C₄H₆Se₂ in P2₁/c, No. 14
functional: r2SCAN+D3(BJ)
average volume per atom: 12.7 Å³/atom

BiAu₂AgSr₄ in R-3m, No. 166
functional: DFT-PBEsol
average volume per atom: 29.3 Å³/atom

PdRhLaSbAs in P4/nmm, No. 129, -3% (001) biaxial strain
functional: DFT-r2SCAN
average volume per atom: 20.1 Å³/atom

PdHf₂O in Cmcm, No. 63
functional: SevenNet-l3i5 (machine-learned potential)
average volume per atom: 15.6 Å³/atom

ordered Cs₀.₅Rb₀.₅CaSb in P4mm, No. 99
functional: PET-OMat-S (machine-learned potential)
average volume per atom: 43.0 Å³/atom

AuCs₃Ge₄ in Pmmn, No. 59, +2.4% (001) biaxial strain
functional: MACE-MPA-0+D3(BJ) (machine-learned potential)
average volume per atom: 37.3 Å³/atom
measured: unstrained AuCs3Ge4 (Pmmn): volume = 35.69 Å³/atom (diffraction)

In in R-3m, No. 166
functional: PET-OMAD-S (machine-learned potential)
average volume per atom: 25.7 Å³/atom
measured: In (I4/mmm): volume = 26.02 Å³/atom (diffraction)

ordered NbCoSi₀.₅Ge₀.₅ in P-4m2, No. 115, under uniaxial strain of +2.4% in the [001] direction
functional: MACE-MPA-0 (machine-learned potential)
average volume per atom: 15.6 Å³/atom

MgLi₂SiS₂Te₂ in C2, No. 5
functional: DFT-PBEsol
average volume per atom: 24.2 Å³/atom

Sn₄SiCGe₄ in P1, No. 1, +0.5% (001) biaxial strain
functional: optPBE-vdW
average volume per atom: 25.2 Å³/atom

SiS in Cmc21
functional: rVV10
average volume per atom: 22.3 Å³/atom

AlCuNi in Imma, No. 74, at a pressure of 3 GPa
functional: DFT (LDA)
average volume per atom: 11.7 Å³/atom

In₂AuNi₂Co in P-4m2, No. 115
functional: DFT-r2SCAN
remark: not the ground state
average volume per atom: 15.8 Å³/atom

Fe₅Mn₂Ti in I4/mmm, No. 139, at a pressure of 2.5 GPa
functional: MACE-MPA-0 (machine-learned potential)
average volume per atom: 11.3 Å³/atom

CuAl4MnSe8 in R3m
functional: PET-OMat-S (machine-learned potential)
average volume per atom: 21.4 Å³/atom

L21-AlNi₂Ti
functional: GAM
average volume per atom: 12.8 Å³/atom

CoPtCu5 in R3m, +1.2% biaxial strain in the (0001) plane
functional: EAM (force field)
average volume per atom: 12.2 Å³/atom

Al₃In₄NP₆ in R3m, No. 160
functional: DFT-PBEsol
average volume per atom: 21.7 Å³/atom

InNi₆Sb in P4/mmm, No. 123
functional: DFT-r2SCAN
average volume per atom: 12.6 Å³/atom

Co₈AgNiPt₂ in P2/m, No. 10, under uniaxial strain of -1% in the [010] direction
functional: DFT-PBEsol
average volume per atom: 11.8 Å³/atom

Ta5Nb3 in P4/mmm, -0.75% biaxial strain in the (001) plane
functional: DFT-r2SCAN
average volume per atom: 17.9 Å³/atom

CaIn2Pb in P4/mmm
functional: DFT-HSE06
average volume per atom: 27.3 Å³/atom

SnSTe in P3m1
functional: SCAN+rVV10
average volume per atom: 27.6 Å³/atom

Nb₂TaSi₆ in I2₁2₁2₁, No. 24, I212121-ordered, unlike-pair fraction 33%
functional: r2SCAN+rVV10
average volume per atom: 14.4 Å³/atom

In₃Au₃Ni₃Pd in P3m1, No. 156, -2.4% (0001) biaxial strain
functional: SOGGA11
average volume per atom: 17.6 Å³/atom

orthorhombic Bi₂Se₃, +1.5% (001) biaxial strain
functional: DFT-PBEsol
average volume per atom: 28.0 Å³/atom
measured: unstrained Bi2Se3 (Pnma): volume = 28.11 Å³/atom (diffraction)

Ba6Bi3N2 in I4/mmm
functional: DFT-r2SCAN
average volume per atom: 37.7 Å³/atom

Sc3HfN4 in Cmmm, -2% uniaxial strain along [001]
functional: MACE-MPA-0 (machine-learned potential)
average volume per atom: 11.3 Å³/atom

ZnAg₂SiS₄ in Pc, No. 7
functional: DFT-PBEsol
average volume per atom: 20.2 Å³/atom

Pb₄BaTe₅ in Immm, No. 71
functional: WC
average volume per atom: 35.4 Å³/atom

CuAg₃Se₂ in R32, No. 155
functional: r2SCAN+SOC
average volume per atom: 21.2 Å³/atom

Ga₂BPAs₂ in Imm2, No. 44, +3% (001) biaxial strain
functional: r2SCAN+D3(BJ)
average volume per atom: 19.1 Å³/atom